compound  space group  case  functional  volume [Å³ per atom]  measured
AgBGeO4  I-4  -  WC  12  -
CaF2  Fm-3m  +1% uniaxial strain along [111]  PBEsol  13  unstrained CaF2 (Fm-3m): volume 13.59 Å³/atom (298 K, diffraction)
CO2  R-3m  at 1.5 GPa  rVV10  12  CO2 (Pa-3) at ambient pressure: volume 14.82 Å³/atom (150 K, diffraction)
Zr3Fe2Cu  Cmmm  -  PBEsol  16  -
Lu2BiO2  I4/mmm  -  PBEsol  19  -
TiRhCoCd  F-43m  -  PET-OMat-S (machine-learned potential)  15  -
Li3CuF6  R3  -  SevenNet-0 (machine-learned potential)  10  -
ordered Ge0.5Sn0.5S0.25Te0.625Se0.125  P2/m  +1.5% isotropic strain within the (001) plane  r2SCAN  27  -
Ba6ZrO8  Fm-3m  -  r2SCAN  21  -
ordered Na2Li2Hf0.5Zr0.5O4  P-1  -  PBEsol  12  -
Rb2SrSn2S4  C2/m  -  r2SCAN  31  -
ordered Zn0.5Hg0.5S0.25Se0.75  P3m1  +1.6% isotropic strain within the (0001) plane  r2SCAN  26  -
InGa4N2As3  R3m  +2.4% uniaxial strain along [11-20]  PBEsol  19  -
Co5Al4  I4/mmm  -1.5% isotropic strain within the (001) plane  MEAM (force field)  12  -
FePt2  I4_1/amd  ferromagnetic  HSE12s  15  -
TaV3Co4Ge4  Pm  -  PBEsol  13  -